Computed values

Compound; Symmetry; System; Method; Remark; Enthalpy of formation [eV atom⁻¹]; observed
Mo3ReS8; -; free-standing 2D crystal; PET-OMat-S (machine-learned potential); doubtful; -0.80; -
Na3Sc3Ag6AsP5; No. 143; -; PET-MAD-S 1.6 (machine-learned potential); -; -0.64; -
GePb2; No. 119; -; DFT-r2SCAN; doubtful: it includes the strain energy of another functional's geometry; 0.23; -
BaGa5; No. 191; -; AM05; doubtful: it includes the strain energy of another functional's geometry; -0.30; -
HfZrGe2O8; No. 82; -; DFT-PBE; doubtful: it includes the strain energy of another functional's geometry; -2.54; -
2H-tungsten ditelluride; -; -; DFT (LDA); doubtful: it includes the strain energy of another functional's geometry; -0.04; WTe2 (Pmn21): formation enthalpy -38 kJ/mol (single crystal, 298.15 K, fluorine combustion calorimetry)
TaMoSe4; No. 8; free-standing 2D crystal, thickness 1 layer; PET-OMat-S (machine-learned potential); doubtful: it includes the strain energy of another functional's geometry; -0.74; -
AgPdAl2; No. 225; -; DFT-PBE; -; -0.44; -
BaSrTiO4; No. 107; -; DFT-PBE; doubtful: it includes the strain energy of another functional's geometry; -2.98; BaSrTiO4 (phase not stated): formation enthalpy -2276.1 kJ/mol
CdMg2Zn2Te5; No. 6; -; PBE+D3; doubtful: it includes the strain energy of another functional's geometry; -0.57; -
Ge2Bi2Te5; No. 8; -; PET-OMat-S (machine-learned potential); -; -0.11; Ge2Bi2Te5 (P-3m1): formation enthalpy -210 kJ/mol, or -0.2418 eV/atom (powder, 298 K, EMF of concentration cells)
Ga2Al3Sb5; Cm; -; DFT-PBEsol; doubtful: it relaxed to a cell whose proportions differ from the given one's by over 8%; -0.13; -
FeNiB2; No. 11; -; DFT-PBEsol; -; -0.40; -
SnSi2; No. 156; -; DFT-PBE; doubtful: it includes the strain energy of another functional's geometry; 0.17; -
Si3Ge2C; No. 6; -; PW91; doubtful: it includes the strain energy of another functional's geometry; 0.31; -
TaWCN; No. 8; -; PET-MAD-S 1.6 (machine-learned potential); -; -0.64; -
aluminum arsenide; -; -; PET-OMAD-S (machine-learned potential); -; -0.43; formation enthalpy -0.6 eV/atom
V3MoO6; No. 146; -; DFT-PBEsol; -; -2.23; -
AlGaPSb; No. 6; -; PBE+D3; -; -0.28; -
ReSTe; No. 186; free-standing 2D crystal, thickness 1 layer; PBE+D3(BJ); -; 0.01; -
ordered FeSn0.5Ge0.5; No. 187; -; optB88-vdW; doubtful: it includes the strain energy of another functional's geometry; 0.00; -
BaCdPbO4; No. 107; -; SevenNet-l3i5 (machine-learned potential); -; -1.29; -
3R-MoS2; R3m; -; r2SCAN+D3(BJ)-ATM; -; -1.06; MoS2 (P63/mmc): formation enthalpy -64.96 kcal/mol
TiMo5; No. 123; -; DFT-PBE; -; -0.09; -